DFT results

Experimentally, AlSc (Pm-3m) has a = 3.45 Å (CsCl type, 298 K). According to PBEsol, B2 AlSc has a lattice constant a of 3.344 Å, a density of 3.194 g/cm³, a mean distance to the nearest neighbour of 2.896 Å, a shortest distance from Sc to its first shell of neighbours of 2.896 Å and a longest distance from Sc to its first shell of neighbours of 2.896 Å.

At the rev-vdW-DF2 level, PtTiSe4 (P-3m1) (+1% biaxial strain in the (0001) plane) shows a lattice constant a of 3.695 Å, a lattice constant c of 11.02 Å, a density of 7.124 g/cm³, a mean distance to the nearest neighbour of 2.557 Å, a shortest distance from Se to its first shell of neighbours of 2.518 Å and a longest distance from Se to its first shell of neighbours of 2.595 Å.

At the PBE+U level, Fe3Rb2CsF9 (P63/mmc) shows a lattice constant a of 6.201 Å and a lattice constant c of 14.66 Å.

According to PBEsol, ordered Sn0.5Si0.5O2 (Cmmm) (+1% biaxial strain in the (001) plane) has a lattice constant a of 6.337 Å, a lattice constant b of 6.499 Å, a lattice constant c of 2.938 Å, a density of 5.786 g/cm³, a mean distance to the nearest neighbour of 1.848 Å and a shortest distance from Si to its first shell of neighbours of 1.780 Å.

When Ni2LaGe2 (I4/mmm) is measured, a = 4.187, c = 9.918 Å (CeAl2Ga2 type). According to r²SCAN, Ni2LaGe2 (I4/mmm) has a lattice constant a of 4.186 Å, a lattice constant c of 9.874 Å, a density of 7.707 g/cm³ and a mean distance to the nearest neighbour of 2.547 Å.

According to PBEsol, GaInAsSb (Pmm2) (at 2 GPa) has a lattice constant a of 5.400 Å, a lattice constant b of 5.426 Å, a lattice constant c of 3.020 Å, a density of 7.153 g/cm³, a mean distance to the nearest neighbour of 2.777 Å and a mean distance from the Ga site to its 8 nearest neighbours of 3.011 Å.

According to PBE, AlCu2V6Ca3 (C2/m) has a lattice constant a of 9.079 Å, a lattice constant b of 5.240 Å, a lattice constant c of 9.779 Å and a β of the conventional cell of 108.3 °.

At the PBE+D3(BJ) level, Cu2AsCl (P-6m2) (at 8 GPa) shows a lattice constant a of 3.987 Å, a lattice constant c of 14.96 Å, a density of 5.745 g/cm³, a mean distance to the nearest neighbour of 2.262 Å, a shortest distance from Cu to its first shell of neighbours of 2.302 Å and a longest distance from Cu to its first shell of neighbours of 2.495 Å.

According to r²SCAN, Ti2ZrHfO8 (P2) (+1% uniaxial strain along [010]) has a lattice constant a of 4.755 Å, a lattice constant b of 5.692 Å, a lattice constant c of 5.036 Å, a density of 6.012 g/cm³, a mean distance to the nearest neighbour of 1.917 Å and a shortest distance from Zr to its first shell of neighbours of 2.042 Å.

According to PBEsol, ZnGeCSe (I212121) has a lattice constant a of 4.911 Å, a lattice constant b of 5.096 Å, a lattice constant c of 10.60 Å, a density of 5.736 g/cm³, a mean distance to the nearest neighbour of 2.097 Å and a shortest distance from Ge to its first shell of neighbours of 1.952 Å.

At the PBEsol level, ordered HgSe0.5Te0.5 (P3m1) (+2% uniaxial strain along [11-20]) shows a lattice constant a of 4.456 Å, a lattice constant c of 7.292 Å, a density of 7.929 g/cm³, a mean distance to the nearest neighbour of 2.698 Å, a shortest distance from Hg to its first shell of neighbours of 2.658 Å and a longest distance from Hg to its first shell of neighbours of 2.825 Å.

At the PBE level, YHfRu2 (P4/mmm) (-3.6% biaxial strain in the (001) plane) shows a lattice constant a of 3.185 Å, a lattice constant c of 6.919 Å, a density of 11.11 g/cm³, a mean distance to the nearest neighbour of 2.798 Å, a shortest distance from Y to its first shell of neighbours of 2.929 Å and a longest distance from Y to its first shell of neighbours of 3.460 Å.

According to r2SCAN+rVV10, Ge4SSe2Te (Pm) (-1.5% uniaxial strain along [100]) has a lattice constant a of 4.501 Å, a lattice constant b of 3.868 Å, a lattice constant c of 11.09 Å, a density of 5.232 g/cm³, a mean distance to the nearest neighbour of 2.524 Å and a shortest distance from Se to its first shell of neighbours of 2.547 Å.

According to PBE, MnFeB8 (P2/m) (-3% uniaxial strain along [001]) has a lattice constant a of 4.585 Å, a lattice constant b of 2.998 Å, a lattice constant c of 5.148 Å, a density of 4.629 g/cm³, a mean distance to the nearest neighbour of 1.735 Å and a shortest distance from Fe to its first shell of neighbours of 1.969 Å.

At the PBE+U level, Mo3CrAgO8 (Cm) shows a lattice constant a of 12.98 Å, a lattice constant b of 4.058 Å, a lattice constant c of 6.650 Å and a β of the conventional cell of 107.7 °.

Measurements on unstrained InCo2Fe (Fm-3m) find a = 5.716 Å (diffraction). At the PBEsol level, full-Heusler InCo2Fe (-1% uniaxial strain along [111]) shows a lattice constant a of 5.874 Å, a density of 9.458 g/cm³, a mean distance to the nearest neighbour of 2.517 Å, a shortest distance from In to its first shell of neighbours of 2.532 Å, a longest distance from In to its first shell of neighbours of 2.547 Å and a mean transverse strain of 0.273 %.

At the PBEsol level, ordered Si0.5Ge0.5 (I-4m2) (+2% uniaxial strain along [110]) shows a lattice constant a of 3.954 Å, a lattice constant c of 16.50 Å, a density of 3.890 g/cm³, a mean distance to the nearest neighbour of 2.398 Å, a shortest distance from Si to its first shell of neighbours of 2.378 Å and a longest distance from Si to its first shell of neighbours of 2.407 Å.

According to PBEsol, Ti3SrBa2O9 (P4mm) (-1.2% biaxial strain in the (001) plane) has a lattice constant a of 3.898 Å, a lattice constant c of 12.22 Å, a density of 5.812 g/cm³, a mean distance to the nearest neighbour of 2.064 Å, a shortest distance from Ti to its first shell of neighbours of 1.814 Å and a longest distance from Ti to its first shell of neighbours of 2.295 Å.

At the PBE level, ordered AuAl1.25Ga0.75 (P-43m) shows a lattice constant a of 6.088 Å, a density of 8.331 g/cm³ and a mean distance to the nearest neighbour of 2.625 Å.

At the PBEsol level, Zn2CdMgO4 (P3m1) (-3% uniaxial strain along [1-100]) shows a lattice constant a of 3.250 Å, a lattice constant c of 21.84 Å, a density of 5.394 g/cm³, a mean distance to the nearest neighbour of 1.986 Å, a shortest distance from Mg to its first shell of neighbours of 1.955 Å and a longest distance from Mg to its first shell of neighbours of 1.990 Å.

At the LDA level, PbInTi6 (P-6m2) (-3% biaxial strain in the (11-20) plane) shows a lattice constant a of 5.750 Å, a lattice constant c of 4.552 Å, a density of 7.451 g/cm³, a mean distance to the nearest neighbour of 2.695 Å, a shortest distance from In to its first shell of neighbours of 2.824 Å and a longest distance from In to its first shell of neighbours of 3.103 Å.

According to r²SCAN, PbAl2 (P-3m1) has a lattice constant a of 3.219 Å, a lattice constant c of 7.428 Å, a density of 6.508 g/cm³ and a mean distance to the nearest neighbour of 2.920 Å.

At the PBEsol level, In2Cu2S3Se (C2) shows a lattice constant a of 12.47 Å, a lattice constant b of 5.552 Å, a lattice constant c of 5.547 Å, a density of 5.128 g/cm³, a mean distance to the nearest neighbour of 2.345 Å and a β of the conventional cell of 116.3 °.

At the PBE level, La5V2Ru3 (I213) shows a lattice constant a of 9.996 Å.